Q: What does Stillinger-Weber (force field) give for ordered CdS₀.₄Se₀.₂Te₀.₄ (R3m) (-0.75% uniaxial deformation along [0001])?
A: The average volume per atom is 28.7 Å³/atom.

Task: estimate the GGA-PBE result for AlBi₂FeO₆ (R3) (ε = +2.4% along [11̄00], all other strain components zero) (remark: not the ground state).
Answer: maximum local spin moment 3.925 μ_B, strain energy 4.300 meV atom⁻¹ and σ (uniaxial, tension positive) 4.950 GPa

Task: estimate the GGA-PBEsol result for ordered CdSe₀.₅Te₀.₅ (P3m1).
Answer: a 4.448 Å, cell length c 7.279 Å, D_calc 5.745 g/cm3 and mean distance to the closest neighbouring atom 2.683 Å

Q: What does LAK give for Fe2P-type BaCl₂?
A: The electron effective mass m* is 0.58 mₑ.

Task: estimate the LDA result for NY (P4/nmm) (remark: doubtful: it includes the strain energy of another functional's geometry).
Answer: formation enthalpy -1.60 eV per atom
In experiments on NY (Fm-3m), the formation enthalpy is -301 kJ/mol (298 K).

Task: estimate the SCAN result for GaHf₅Sn₃ (P6₃/mcm).
Answer: density of states within about 0.4 eV of the Fermi energy 0.530 states/eV per atom

Task: estimate the PBE+D4 result for AlInO₃ (R3̄c).
Answer: computed E_gap 1.96 eV

Task: estimate the LDA result for La₃O₆Sc (Cm).
Answer: average of the 4 shortest interatomic distances from the Sc site 2.045 Å

Task: estimate the BLYP result for ZrW3C2 (P63/mmc).
Answer: density of states within about 0.4 eV of the Fermi energy 0.708 states/eV per atom

Task: estimate the SevenNet-l3i5 (machine-learned potential) result for ordered Ba₀.₅Sr₀.₅RuO₃ (Amm2).
Answer: softest optical mode frequency at q = 0 (negative if unstable) 87.60 1/cm

Task: estimate the HSE result for ordered Ge₀.₅Si₀.₅C (P3m1) (biaxially strained by +3.6% in the (112̄0) plane).
Answer: computed min. direct gap 4.228 eV

Q: What does GGA-PBEsol give for Co₉MoTa₂ (R3m)?
A: The density of states within about 0.4 eV of the Fermi energy is 0.988 states/eV per atom.

Task: estimate the MACE-MPA-0 (machine-learned potential) result for wurtzite AlAs (P6₃mc).
Answer: single-crystal elastic constant C44 29.12 GPa, Poisson's ratio (Voigt–Reuss–Hill average) 0.323, empirical-model Hv 5.206 GPa, longitudinal sound velocity vl (polycrystalline) 6.046 km s⁻¹, shear sound speed (polycrystalline) 3.095 km s⁻¹ and Debye temperature (elastic) 360.3 K
Experimentally, AlAs (F-43m) has a Knoop hardness of 5 GPa and a longitudinal speed of sound of 5.7 km/s (approximate, derived from GaAs/AlAs superlattice line frequencies with elastic model, along growth axis, Raman folded acoustic phonons). Experimentally, AlAs (sphalerite, F-43m) has a Debye temperature of 417 K. Experimentally, AlAs (zincblende, F-43m) has a Poisson's ratio of 0.3.

Task: estimate the r²SCAN result for AuAg2In (P3m1).
Answer: average volume per atom 18.8 Å³/atom

Task: estimate the GGA-PBEsol result for ordered In₁.₅Al₀.₅O₃ (R3) (biaxially strained by +1.6% in the (0001) plane).
Answer: strain energy 6.415 meV atom⁻¹ and avg. in-plane stress (+ = tension) 5.725 GPa

Q: What does GGA-PBE give for wurtzite ZnO (P63mc) (remark: doubtful)?
A: The static dielectric constant κ is 11.2.
Experimentally, ZnO (P63mc) has a static permittivity of 8.5 (wurtzite, averaged).

Task: estimate the GGA-PBE result for Ca₂Co₃P₄ (I4/mmm).
Answer: magnetic moment 0.00 μB/atom

Task: estimate the HSE result for a two-dimensional (2D) nanosheet of In₂PbTe₄ (using the PbBi₂Te₄ cell parameters).
Answer: ionization potential 5.66 eV

Q: What does PBE+U give for GdNi₆Pr₂Zn₉ (P6/mmm)?
A: The a is 8.965 Å and the cell length c is 4.182 Å.

Q: What does GGA-PBEsol give for ordered ScGa₀.₅Al₀.₅O₃ (Cm) (-1% uniaxial deformation along [100])?
A: The strain energy is 0.433 meV atom⁻¹ and the σ (uniaxial, tension positive) is -0.896 GPa.

Task: estimate the PBE+U result for Ca₃O₁₅Sr₃V₅ (P1).
Answer: formation enthalpy -2.88 eV per atom

Q: What does PET-OMat-S+D3(BJ) (machine-learned potential) give for 3R-CuInO₂ (biaxially strained by -1% in the (0001) plane)?
A: The strain energy is 1.581 meV atom⁻¹ and the avg. in-plane stress (+ = tension) is -1.854 GPa.

Task: estimate the GGA-PBE result for zinc-blende CdS (F4̄3m).
Answer: energy per atom referenced to form 1 in space group R3m 0.69 meV atom⁻¹

Task: estimate the GGA-PBEsol result for Y2Au2MgSn (P3m1).
Answer: density of states within about 0.2 eV of the Fermi energy 0.776 states/eV per atom

Q: What does GGA-PBE give for GaAlSb2 (P3m1) (remark: doubtful: the gap is so narrow that the bands may be crossed or inverted)?
A: The computed min. direct gap is 0.106 eV.

Q: What does PET-OMAD-S (machine-learned potential) give for tetragonal perovskite O₃PbTi (-1.5% uniaxial deformation along [100])?
A: The average volume per atom is 12.7 Å³/atom.
In the lab, unstrained O3PbTi (P4mm) shows a volume of 12.66 Å³/atom (90 K, diffraction).

Q: What does PET-OMat-S (machine-learned potential) give for AlBiFe₂O₆ (R3)?
A: The bulk modulus K is 154 GPa.

Task: estimate the HSE result for CaIn₂Te₄ (I4̄).
Answer: computed E_gap 1.73 eV

Q: What does PET-MAD-S 1.6 (machine-learned potential) give for Sn3GeSi6 (R3m)?
A: The average volume per atom is 24.5 Å³/atom.

Q: What does GGA-PBEsol give for a sheet of Ge2Sb2Te?
A: The mean distance to the closest neighbouring atom is 2.641 Å, the thickness t measured between outermost atomic centres is 7.919 Å, the a is 3.985 Å and the average of the 3 shortest interatomic distances from the Sb site is 2.631 Å.

Q: What does GGA-PBEsol give for tetragonal BaO₃Ti ((001) in-plane biaxial strain of +1.5%, no out-of-plane cell relaxation)?
A: The softest optical mode frequency at q = 0 (negative if unstable) is -201.3 1/cm, the ⟨ε∞⟩ is 6.272 and the n∞ (orientational average) is 2.504.
In the lab, unstrained BaO3Ti (P4mm) shows an electronic permittivity of 5.8 (square of refractive index). In the lab, unstrained BaO3Ti (perovskite, P4mm) shows a refractive index of 2.4.

Task: estimate the rev-vdW-DF2 result for Cl₄N₄Ta₄W (P3m1) (under an applied pressure of 2 GPa).
Answer: a 3.106 Å, cell length c 25.69 Å, D_calc 8.552 g/cm3, mean distance to the closest neighbouring atom 2.209 Å, shortest bond length from Ta to its first coordination sphere 1.966 Å and maximum first-shell Ta–neighbour separation r_max 2.031 Å